Computed values

When monoclinic CaSbO2Cl (space group P21/m) ((001) biaxial strain, ε = +1%) is calculated with DFT-HSE06, the calculated band-gap energy is 4.40 eV.
When ZnGeP2 (space group P-4m2) is calculated with DFT (LDA) (remark: doubtful: the gap is so narrow that the bands may be crossed or inverted), the calculated band-gap energy is 0.13 eV. As measured, ZnGeP2 (I-42d) has a band gap of 2.0 eV (single crystal, absorption edge and electroreflectance).